HgBr3 (C2) | PET-OMAD-S (machine-learned potential) (remark: doubtful: it relaxed to a cell whose proportions differ from the given one's by over 8%) | volume: 34.8 Å³ per atom
delafossite CoO2Pd | DFT (LDA) | volume: 9.8 Å³ per atom
Mg3Pt2PdGa3 (P-62m) | hybrid DFT (HSE06) | volume: 16.9 Å³ per atom
tetragonal Hf3Pt4V (I4mm, #107) | PET-OMAD-S (machine-learned potential) | volume: 17.0 Å³ per atom
CrB-type scandium monosilicide | r²SCAN+rVV10+SOC | volume: 18.0 Å³ per atom
tetragonal Ba2HfO6Ta (P4/mmm, #123) | MACE-MPA-0 (machine-learned potential) | volume: 14.5 Å³ per atom
Sc2TiZnN (P4/mmm) | hybrid DFT (HSE06) | volume: 15.7 Å³ per atom
SnPbGeCSi8 (P1) | HISS | volume: 20.2 Å³ per atom
rhombohedral CuLaPdZn (R3m, #160), biaxial ε∥ = -1.2%, (11-20) plane | optB88-vdW | volume: 20.4 Å³ per atom
cubic S8SiV4 (F-43m, #216) | DFT (PBEsol) | volume: 16.2 Å³ per atom
HgZn2SeTe2 (Imm2) | hybrid DFT (HSE06) | volume: 29.0 Å³ per atom
cubic Cd2Ir (Fm-3m, #225) | SCAN | volume: 20.8 Å³ per atom
monoclinic Co2RhSiY2 (C2/m, #12) | DFT (r2SCAN) | volume: 15.8 Å³ per atom
hexagonal lithium iodate, biaxial ε∥ = -0.8%, (0001) plane | PET-OMAD-S+D3(BJ) (machine-learned potential) | volume: 11.9 Å³ per atom; vs measured: unstrained LiIO3 (P63): volume 13.44 Å³/atom (diffraction)
Mo3S3Se2Te (P3m1) | GFN1-xTB (tight binding) (remark: doubtful: it relaxed to a cell whose proportions differ from the given one's by over 8%) | volume: 18.7 Å³ per atom
Cd2ScZn (F-43m) | DFT (r2SCAN) | volume: 19.2 Å³ per atom
orthorhombic Cd3PbSSe3 (Pmm2, #25) | DFT (LDA) | volume: 28.8 Å³ per atom
trigonal GaN3Sc2 (P-3m1, #164), biaxial ε∥ = -0.5%, (0001) plane | CHGNet 0.3.0 (machine-learned potential) | volume: 10.9 Å³ per atom
trigonal Cd4Hg2STe5 (P3m1, #156), biaxial ε∥ = -2%, (0001) plane | TM | volume: 32.3 Å³ per atom
Ba2Cd2P2O (I4/mmm) | hybrid DFT (HSE06) | volume: 24.5 Å³ per atom
cubic Mo5V3 (Im-3m, #229) | DFT (r2SCAN) | volume: 14.7 Å³ per atom
tetragonal Ba4BiBrTe2 (I4/mmm, #139) | GAM | volume: 46.5 Å³ per atom
rhombohedral Cd5SSe2Te2 (R3m, #160) | DFT (PBEsol) | volume: 23.6 Å³ per atom
orthorhombic hafnium monoboride (Cmcm, #63) | PET-OMAD-S (machine-learned potential) | volume: 12.7 Å³ per atom
orthorhombic Mg2STe3Zn2 (Pmm2, #25), [100] axis strained uniaxially by +3% | r²SCAN+D4 | volume: 28.3 Å³ per atom
rhombohedral Ca2RuZn3 (R-3m, #166) | vdW-DF-C09 | volume: 18.1 Å³ per atom
trigonal AlO6ScW (P-31c, #163) | DFT (PBEsol) | volume: 10.7 Å³ per atom
rhombohedral AsGa2In2Sb3 (R3m, #160) | DFT (PBEsol) | volume: 30.1 Å³ per atom
trigonal Bi2NiPt (P-3m1, #164) | SevenNet-0 (machine-learned potential) | volume: 21.7 Å³ per atom
trigonal ordered ZrS1.5Te0.5 (P3m1, #156) | vdW-DF-C09 | volume: 23.2 Å³ per atom
orthorhombic LaO2 (Amm2, #38) | DFT (r2SCAN) | volume: 15.5 Å³ per atom
monoclinic Ag2La2O5 (C2/m, #12) | SevenNet-l3i5 (machine-learned potential) | volume: 15.7 Å³ per atom